Simulation summary

Nb7Ni6 μ phase, uniaxially strained by -2% along [1-100] by r²SCAN -> c 26.94 angstrom, density 9.030 g/cm³, ⟨dNN⟩ 2.544 angstrom, shortest center-to-vertex distance in the Nb coordination polyhedron 2.545 angstrom, largest Nb–ligand distance in the first coordination shell 3.151 angstrom, average Poisson strain 0.623 %
C3H12AlN [R3m, no. 160], (11-20) plane strained biaxially by +1.2% by HSE06+D3 -> c 6.634 angstrom, density 0.921 g/cm³, ⟨dNN⟩ 1.233 angstrom, shortest center-to-vertex distance in the C coordination polyhedron 1.090 angstrom, largest C–ligand distance in the first coordination shell 1.093 angstrom, relative change in the (11-20) interplanar spacing -1.257 %
tantalum(IV) sulfide [R-3m, no. 166], uniaxially strained by -2% along [11-20] by r2SCAN+D3(BJ) -> c 18.17 angstrom, density 6.962 g/cm³, ⟨dNN⟩ 2.457 angstrom, shortest center-to-vertex distance in the S coordination polyhedron 2.457 angstrom, largest S–ligand distance in the first coordination shell 2.467 angstrom, average Poisson strain 0.404 %; vs experiment: unstrained TaS2 (hexagonal): density 6.86 g/cm³ (298 K)
magnesium acetylide [P4_2/mnm, no. 136], (100) plane strained biaxially by -1.5% by HSE06 -> c 4.868 angstrom, density 2.136 g/cm³, ⟨dNN⟩ 1.548 angstrom, shortest center-to-vertex distance in the C coordination polyhedron 1.244 angstrom, largest C–ligand distance in the first coordination shell 1.244 angstrom, relative change in the (100) interplanar spacing 1.703 %; vs experiment: unstrained MgC2 (P42/mnm): a = 3.934, c = 5.021 Å (powder, diffraction); unstrained MgC2 (tetragonal, P42/mnm): density 2.1 g/cm³
F6FeGaIn [C2, no. 5], spin-parallel state by PBEsol (remark: doubtful) -> c 5.794 angstrom
ordered Pd4Se0.5S0.5 [P-4, no. 81], uniaxially strained by +0.8% along [100] by r²SCAN -> c 5.638 angstrom, density 10.36 g/cm³, ⟨dNN⟩ 2.411 angstrom, shortest center-to-vertex distance in the Se coordination polyhedron 2.458 angstrom, largest Se–ligand distance in the first coordination shell 2.540 angstrom, average Poisson strain -0.291 %
C4SiTaTi2 [P3m1, no. 156], (10-10) plane strained biaxially by -1.5% by r²SCAN -> c 10.71 angstrom, density 5.868 g/cm³, ⟨dNN⟩ 1.967 angstrom, shortest center-to-vertex distance in the C coordination polyhedron 1.864 angstrom, largest C–ligand distance in the first coordination shell 2.112 angstrom, relative change in the (10-10) interplanar spacing 1.304 %
Al5CuRu4 [P4/mmm, no. 123], uniaxially strained by -1.5% along [100] by r²SCAN -> c 14.62 angstrom, density 7.607 g/cm³, ⟨dNN⟩ 2.552 angstrom, shortest center-to-vertex distance in the Cu coordination polyhedron 2.603 angstrom, largest Cu–ligand distance in the first coordination shell 3.032 angstrom, average Poisson strain 0.479 %
C3H7NO2 [P-1] by HSE06+D3 (remark: doubtful: two programs disagree under rVV10) -> c 7.348 angstrom
P3-NaS2V, uniaxially strained by +2% along [11-20] by PBEsol (remark: not the ground state) -> c 19.86 angstrom, density 3.246 g/cm³, ⟨dNN⟩ 2.515 angstrom, shortest center-to-vertex distance in the S coordination polyhedron 2.414 angstrom, largest S–ligand distance in the first coordination shell 2.433 angstrom, average Poisson strain -0.920 %; vs experiment: unstrained NaS2V (R3m): a = 3.346, c = 21.02 Å (diffraction)
Hf2Mn3Fe [R-3m], +2.25% biaxial strain in the (10-10) plane by PBEsol -> c 12.40 angstrom, density 11.48 g/cm³, ⟨dNN⟩ 2.530 angstrom, shortest center-to-vertex distance in the Hf coordination polyhedron 2.764 angstrom, largest Hf–ligand distance in the first coordination shell 3.052 angstrom, relative change in the (10-10) interplanar spacing -2.385 %
Sc2Al [P63/mmc], -0.5% biaxial strain in the (10-10) plane by r²SCAN -> c 6.137 angstrom, density 3.058 g/cm³, ⟨dNN⟩ 2.902 angstrom, shortest center-to-vertex distance in the Al coordination polyhedron 2.819 angstrom, largest Al–ligand distance in the first coordination shell 3.230 angstrom, relative change in the (10-10) interplanar spacing 0.326 %; vs experiment: unstrained Sc2Al (Ni2In type, P63/mmc): a = 4.888, c = 6.166 Å (powder, X-ray diffraction)
B2Ta3 [P4/mbm, no. 127], uniaxially strained by +1.5% along [100] by r²SCAN -> c 3.279 angstrom, density 14.73 g/cm³, ⟨dNN⟩ 2.244 angstrom, shortest center-to-vertex distance in the Ta coordination polyhedron 2.447 angstrom, largest Ta–ligand distance in the first coordination shell 2.831 angstrom, average Poisson strain -0.299 %; vs experiment: unstrained B2Ta3 (tetragonal, P4/mbm): density 14.92 g/cm³ (theoretical density from lattice); unstrained B2Ta3 (tetragonal, U3Si2 type, P4/mbm): a = 6.184, c = 3.286 Å
C3N3Nb5W [P3m1, no. 156], (10-10) plane strained biaxially by -1.5% by r²SCAN -> c 16.95 angstrom, density 9.308 g/cm³, ⟨dNN⟩ 2.191 angstrom, shortest center-to-vertex distance in the W coordination polyhedron 2.157 angstrom, largest W–ligand distance in the first coordination shell 2.215 angstrom, relative change in the (10-10) interplanar spacing 0.974 %
Fe6PtGe [P4/mmm] by PBEsol (remark: doubtful) -> c 6.818 angstrom
stannite Cu2CdGeSe4 [I-42m], -4.5% biaxial strain in the (100) plane by HSE06 -> c 10.66 angstrom, density 5.792 g/cm³, ⟨dNN⟩ 2.413 angstrom, shortest center-to-vertex distance in the Cd coordination polyhedron 2.657 angstrom, largest Cd–ligand distance in the first coordination shell 2.657 angstrom, relative change in the (100) interplanar spacing 5.361 %; vs experiment: unstrained Cu2CdGeSe4 (I-42m): a = 5.747, c = 11.051 Å (powder X-ray diffraction); unstrained Cu2CdGeSe4 (α, stannite type, I-42m): density 5.45 g/cm³
In2SSiTe2 [P3m1, no. 156] by r²SCAN (remark: doubtful) -> c 11.16 angstrom
Ta5Pd2 [I4/mmm], +1.2% uniaxial strain along [100] by r²SCAN -> c 22.14 angstrom, density 15.43 g/cm³, ⟨dNN⟩ 2.777 angstrom, shortest center-to-vertex distance in the Ta coordination polyhedron 2.720 angstrom, largest Ta–ligand distance in the first coordination shell 3.332 angstrom, average Poisson strain -0.447 %
Y4Zn3In [R-3m], +2% biaxial strain in the (11-20) plane by r²SCAN -> c 25.61 angstrom, density 5.683 g/cm³, ⟨dNN⟩ 3.090 angstrom, shortest center-to-vertex distance in the Zn coordination polyhedron 3.070 angstrom, largest Zn–ligand distance in the first coordination shell 3.732 angstrom, relative change in the (11-20) interplanar spacing -1.200 %
BaIO6Rh [P312, no. 149], at 10 GPa by HSE06 -> c 5.497 angstrom, density 6.156 g/cm³, shortest center-to-vertex distance in the Ba coordination polyhedron 2.553 angstrom, largest Ba–ligand distance in the first coordination shell 2.553 angstrom, (V − V0)/V0 -8.078 %
Co3Ru3TiW [P-4m2, no. 115], (100) plane strained biaxially by -1% by r²SCAN -> c 7.317 angstrom, density 11.71 g/cm³, ⟨dNN⟩ 2.559 angstrom, shortest center-to-vertex distance in the Ti coordination polyhedron 2.627 angstrom, largest Ti–ligand distance in the first coordination shell 2.689 angstrom, relative change in the (100) interplanar spacing 1.218 %
BiGaIn6 [P4/mmm, no. 123], (100) plane strained biaxially by -1.5% by r²SCAN -> c 8.796 angstrom, density 7.666 g/cm³, ⟨dNN⟩ 3.204 angstrom, shortest center-to-vertex distance in the Ga coordination polyhedron 3.144 angstrom, largest Ga–ligand distance in the first coordination shell 3.453 angstrom, relative change in the (100) interplanar spacing 2.750 %
Al3CuNiPt3 [I4mm, no. 107], (100) plane strained biaxially by +2% by r²SCAN -> c 14.80 angstrom, density 11.43 g/cm³, ⟨dNN⟩ 2.531 angstrom, shortest center-to-vertex distance in the Ni coordination polyhedron 2.534 angstrom, largest Ni–ligand distance in the first coordination shell 2.890 angstrom, relative change in the (100) interplanar spacing -1.591 %
Cl6CuKMn [P312, no. 149] by r²SCAN (remark: doubtful) -> c 6.885 angstrom
La2HfRh4Ge3 [P-4m2], -2% biaxial strain in the (100) plane by r²SCAN -> c 10.65 angstrom, density 9.565 g/cm³, ⟨dNN⟩ 2.637 angstrom, shortest center-to-vertex distance in the Hf coordination polyhedron 2.580 angstrom, largest Hf–ligand distance in the first coordination shell 2.628 angstrom, relative change in the (100) interplanar spacing 2.310 %
Ba2YFe3O8 [P4/mmm], -1.5% biaxial strain in the (100) plane by r²SCAN -> c 11.74 angstrom, density 6.096 g/cm³, ⟨dNN⟩ 2.081 angstrom, shortest center-to-vertex distance in the O coordination polyhedron 1.838 angstrom, largest O–ligand distance in the first coordination shell 2.161 angstrom, relative change in the (100) interplanar spacing 1.462 %; vs experiment: unstrained Ba2YFe3O8 (P4/mmm): a = 3.917, c = 11.825 Å (295 K, neutron powder diffraction)
AlB2-type chromium diboride by PBEsol (remark: doubtful) -> c 2.932 angstrom; vs experiment: a = 2.97, c = 3.074 Å (AlB2 type)
rhenium hexafluoride [R-3, no. 148] by r2SCAN+D3(BJ) -> c 13.48 angstrom, density 5.088 g/cm³, ⟨dNN⟩ 1.838 angstrom, shortest center-to-vertex distance in the Re coordination polyhedron 1.838 angstrom, largest Re–ligand distance in the first coordination shell 1.838 angstrom; vs experiment: ReF6 (cubic, Im-3m): density 4.06 g/cm³ (solid, not liquid)
Al2CuNiRu2 [P4mm, no. 99], uniaxially strained by +1% along [100] by r²SCAN -> c 17.19 angstrom, density 8.302 g/cm³, ⟨dNN⟩ 2.528 angstrom, shortest center-to-vertex distance in the Ni coordination polyhedron 2.468 angstrom, largest Ni–ligand distance in the first coordination shell 2.988 angstrom, average Poisson strain -0.369 %
rutile-type tantalum dioxide, uniaxially strained by +2.25% along [100] by r²SCAN -> c 2.844 angstrom, density 9.985 g/cm³, ⟨dNN⟩ 2.008 angstrom, shortest center-to-vertex distance in the O coordination polyhedron 2.008 angstrom, largest O–ligand distance in the first coordination shell 2.084 angstrom, average Poisson strain -0.926 %; vs experiment: unstrained TaO2 (P42/mnm): density 9950 kg/m³; unstrained TaO2 (tetragonal, P42/mnm): a = 4.709, c = 3.065 Å
Ti3S2Te4 [P3m1] by r2SCAN+D3(BJ) (remark: doubtful) -> c 19.29 angstrom
CsLaS2 [P6_3/mmc, no. 194] by PBEsol (remark: doubtful) -> c 15.83 angstrom